DFT results

Calculations on YScIn2N4 (#99) with DFT (r2SCAN) yield a directional harmonic mean hole mass ⟨1/mh*⟩⁻¹ of 0.745 m_e.
With PET-OMAD-S (machine-learned potential), we obtain for ordered Cd0.75Zn0.25S (#115) (remark: without LO-TO splitting) a highest Γ-point phonon frequency of 300 cm^-1.
Calculations on PtAu (#166) with DFT-PBEsol yield a N(E) within ~0.2 eV of EF of 0.588 states/eV per atom, a mean Fermi speed of 6.362 10⁵ m/s, a ħω_p (directional average) of 6.908 eV, an intraband plasma frequency ωp (E ∥ ab) of 7.206 eV, a bare c-axis plasma frequency ωp,c of 6.268 eV and a bulk resistivity × MFP, directional mean of 8.089 10⁻¹⁶ Ω m².
With PET-MAD-S 1.6 (machine-learned potential), we obtain for ordered MoSb0.5P0.5 (#187) a VRH shear modulus G of 106.5 GPa, a Hill-averaged Young's modulus of 263.9 GPa, an elastic stiffness c11 of 255.6 GPa, an elastic stiffness c12 of 74.38 GPa, an elastic stiffness c13 of 133.6 GPa and an elastic stiffness c33 of 381.6 GPa.
Calculations on wurtzite cadmium telluride with DFT (LDA) yield a volume per atom of 33 Å3/atom. In experiments on CdTe (F-43m), the volume is 34.01 Å³/atom (diffraction).
Calculations on β-cristobalite silica (#122) (pressure: 8 GPa) with DFT (LDA) yield a theoretical minimum direct energy gap of 6.769 eV. As measured, SiO2 (P42/mnm) at ambient pressure has an optical gap of 8.75 eV (single crystal, 290 K, optical absorption threshold).
Calculations on γ-titanium aluminide (#123) (pressure: 2 GPa) with DFT (LDA) yield a volume per atom of 15 Å3/atom.
Calculations on D022 tantalum trialuminide with DFT (r2SCAN) yield a volume per atom of 16 Å3/atom. When TaAl3 (I4/mmm) is measured, the volume is 15.75 Å³/atom (293 K, diffraction).
With DFT (r2SCAN), we obtain for RhCuAl2 (#123) an elastic stiffness c13 of 142.7 GPa, an elastic stiffness c33 of 213.9 GPa, an elastic stiffness c44 of 116.6 GPa, a Hill-averaged Poisson ratio of 0.299, a longitudinal wave velocity of the polycrystalline aggregate of 6.265 km/s and an aggregate shear-wave velocity VS of 3.355 km/s.
With DFT-PBE, we obtain for frankdicksonite (barium fluoride) (uniaxial [110] strain of +1.5%) a volume per atom of 20 Å3/atom. Experiment gives unstrained BaF2 (Fm-3m) a volume of 19.86 Å³/atom (diffraction).
With DFT (LDA), we obtain for cubic CaAuBi a formation enthalpy of -0.8 eV per atom.
Calculations on VW3N4 (#187) with WC yield a N(E) within ~0.2 eV of EF of 0.417 states/eV per atom.
With hybrid DFT (HSE06), we obtain for T2-MgAl2C2 (#164) ((11-20) biaxial strain, ε∥ = +1.6%, ε⊥ = 0) a theoretical minimum direct energy gap of 3.889 eV.
With DFT-PBEsol, we obtain for TiPdGe (F-43m) a volume per atom of 17 Å3/atom. In experiments on TiPdGe (P-62m), the volume is 15.52 Å³/atom (293 K, diffraction).
With DFT-PBE, we obtain for Na2HgO2 (I4/mmm) (-4.5% biaxial strain in the (001) plane, other dimensions held) a theoretical minimum direct energy gap of 1.674 eV.
Calculations on Ag2S (Pn-3m) with DFT-PBEsol yield an elastic stiffness c11 of 54.50 GPa, an elastic stiffness c12 of 54.39 GPa and an elastic stiffness c44 of -1.48 GPa.
With PET-OMAD-S+D3(BJ) (machine-learned potential), we obtain for CaMg2Sb2 (#164) (under biaxial strain of +1% in the (0001) plane) a volume per atom of 27 Å3/atom. Measurements on unstrained CaMg2Sb2 (P-3m1) find a volume of 28.51 Å³/atom (diffraction).
Calculations on ordered Zn0.75Cd0.25Se (#215) with DFT-PBEsol yield a bulk modulus of 62 GPa.
Calculations on TaRuN (#129) with DFT-PBEsol yield a bulk modulus of 321 GPa.
With revPBE, we obtain for AgInSe2 (R-3m) a theoretical VBM–CBM gap of 0.0 eV. In experiments on AgInSe2 (chalcopyrite, I-42d), the band gap is 1.24 eV.
With DFT-PBEsol, we obtain for NiRuAl2 (#123) a bulk modulus of 192 GPa.
Calculations on Ni2Si (dinickel silicide) (#139) with DFT-PBEsol yield a formation enthalpy of -0.4 eV per atom. Measurements on Ni2Si (δ, orthorhombic, Pnma) find a formation enthalpy of -33.6 kcal/mol.
With DFT-PBEsol, we obtain for InAl2N3 (#119) a volumetric mass density of 4.879 g/cc, an average nearest-neighbor distance of 1.947 Å, a cell length a of 3.232 Å, a unit-cell edge length c of 13.74 Å and an average In-site bond length (4 nearest neighbors) of 2.127 Å.
Calculations on antifluorite lithium oxide with DFT-PBE yield a volume per atom of 8 Å3/atom. When Li2O (Fm-3m) is measured, the volume is 8.26 Å³/atom (diffraction).
Calculations on NaLi2Sb (#225) with DFT-PBEsol yield a directional harmonic mean hole mass ⟨1/mh*⟩⁻¹ of 0.237 m_e.
Calculations on ZnO (F-43m) (-1% uniaxial strain along [001]) with DFT-PBEsol yield an aggregate shear-wave velocity VS of 2.595 km/s and a θD^el of 383.5 K. As measured, unstrained ZnO (P63mc) has a transverse speed of sound of 2.86 km/s (298 K). As measured, unstrained ZnO (wurtzite, P63mc) has a Debye temperature of 400 K (300 K).
Calculations on rock-salt potassium bromide (#225) with GW (G0W0 from PBE) yield a theoretical VBM–CBM gap of 7.1 eV. In experiments on KBr (Fm-3m), the band gap is 7.6 eV.
With DFT (r2SCAN), we obtain for body-centered cubic potassium (uniaxial [110] strain of -1%) a theoretical VBM–CBM gap of 0.0 eV. As measured, unstrained K (Im-3m) has a band gap of 0 eV (a metal, no gap).
Calculations on zinc-blende indium antimonide with DFT-PBEsol yield a volume per atom of 35 Å3/atom. As measured, it has a volume of 34.12 Å³/atom (diffraction).
With DFT (r2SCAN), we obtain for HfWNb2N4 (P-6m2) (remark: without LO-TO splitting) a highest Γ-point phonon frequency of 643 cm^-1.
Calculations on BaMg2Sb2 (#164) (under biaxial strain of +0.8% in the (0001) plane) with DFT-PBEsol yield a softest optical mode frequency at q = 0 (negative if unstable) of 69.20 cm^-1, an average lattice thermal conductivity at 300 K of 5.950 W/m·K, an in-plane (⊥ c) lattice thermal conductivity at 300 K of 6.226 W/m·K, a κL along the c axis at 300 K of 5.399 W/m·K and an orientation-averaged phonon thermal conductivity at 300 K for isotopically pure material of 6.060 W/m·K.
With DFT (r2SCAN), we obtain for KTiS2 (#164) a formation enthalpy of -1.6 eV per atom.